Calculated properties

* CaMgGe [F-43m, cubic]: HSE06@PBE computed direct band gap 1.775 eV
* Li2H2OS [Pm, monoclinic]: GW (G0W0@PBE) computed direct band gap 5.759 eV
* SrZrO3 [Imma, orthorhombic]: PBE0@PBE computed direct band gap 6.287 eV
* h-BN [P63/mmc], -2.4% uniaxial strain along [1-100]: GW (G0W0@PBE) computed direct band gap 5.248 eV [experiment: BN (hexagonal layered, P63/mmc): smallest direct gap 6.36 eV (film, 300 K, photocurrent excitation spectroscopy)]
* Ge3Si [P-6m2], -3% uniaxial strain along [0001]: TPSS (remark: doubtful: the gap is so narrow that the bands may be crossed or inverted) computed direct band gap 0.103 eV
* Sr3NCl3 [Pm-3m, cubic]: HSE03 computed direct band gap 1.784 eV
* BaAl2HfO6 [P4/mmm, tetragonal], P = 7.5 GPa: revPBE computed direct band gap 2.619 eV
* ScBiAl2O6 [R3, rhombohedral], cell parameters taken from ScInAl2O6: HSE06 computed direct band gap 4.479 eV